* HfO2 (Pca21): DFT (PBE) formation energy -3.54 eV atom⁻¹; vs measured: HfO2 (phase not stated): formation enthalpy = -271.5 kcal/mol (298 K)
* hexagonal LiO, +0.5% uniaxial strain parallel to [112̄0]: GW (G0W0 from PBE) calculated VBM–CBM gap 5.31 eV; vs measured: unstrained LiO (P63/mmc): optical gap = 3.0 eV (powder, 295 K, UV/Vis diffuse reflectance)
* cubic SrTiO₃ (Pm3̄m, cubic), +2.25% [110]/[001] shear strain: vdW-DF-C09 lowest Γ-point phonon frequency excluding acoustic modes (imaginary reported as negative) -55.29 cm^-1
* monoclinic ordered KO₃I₀.₅Br₀.₅ (Cm, monoclinic): DFT (PBEsol) (remark: doubtful) calculated direct band gap 2.416 eV
* K2TeOF4 (Cmcm): DFT (r2SCAN) formation energy -2.48 eV atom⁻¹
* In2GaAlN4 (P3m1), -0.8% biaxial strain in the (0001) plane: GFN1-xTB (tight binding) average volume per atom 14.7 Å^3/atom
* trigonal ordered CuIn₀.₂₅Ga₀.₇₅O₂ (P3̄m1, trigonal): SevenNet-l3i5 (machine-learned potential) (remark: without LO-TO splitting) highest-frequency Γ mode without LO–TO splitting 700 cm^-1
* W2S3Te (Pmn21): rev-vdW-DF2 electron effective mass 0.44 m0
* trigonal ordered CaZnS₁.₅Se₀.₅ (P3m1, trigonal): GW (G0W0 from PBE) calculated direct band gap 2.637 eV
* orthorhombic Fe1 Ge1 Mn2 (Ama2, orthorhombic), -4.5% uniaxial strain parallel to [001]: DFT (PBE) density of electronic states g(E) within roughly 0.2 eV on either side of the Fermi level 0.765 states/eV per atom, spin polarization near the Fermi level 9.04 %, maximum site-projected spin moment 1.730 μ_B, strain energy E_s 22.57 meV/atom, uniaxial stress (+ tensile, − compressive) -14.44 GPa
* Mg3CdO4 (Cm): GLLB-SC electron effective mass 0.41 m0
* rhombohedral F4 In1 Na1 (R3̄m, rhombohedral): DFT (LDA) lowest Γ-point phonon frequency excluding acoustic modes (imaginary reported as negative) 120.8 cm^-1
* NdFeO3 (Pm-3m), at 5 GPa: LAK (remark: not the ground state) calculated VBM–CBM gap 0.00 eV; vs measured: NdFeO3 (orthorhombic, Pnma) at ambient pressure: optical gap = 2.06 eV
* orthorhombic Se1 Te1 (Imma, orthorhombic): PET-MAD-S 1.6 (machine-learned potential) formation energy 0.14 eV atom⁻¹
* monoclinic ordered ZnGa₀.₅Al₁.₅O₄ (Cm, monoclinic), +2.4% equibiaxial strain in (100): SCAN calculated VBM–CBM gap 2.77 eV
* ZrVSe4 (Pc): SevenNet-l3i5 (machine-learned potential) (remark: doubtful: it relaxed to a cell whose proportions differ from the given one's by over 8%) lowest Γ-point phonon frequency excluding acoustic modes (imaginary reported as negative) 63.00 cm^-1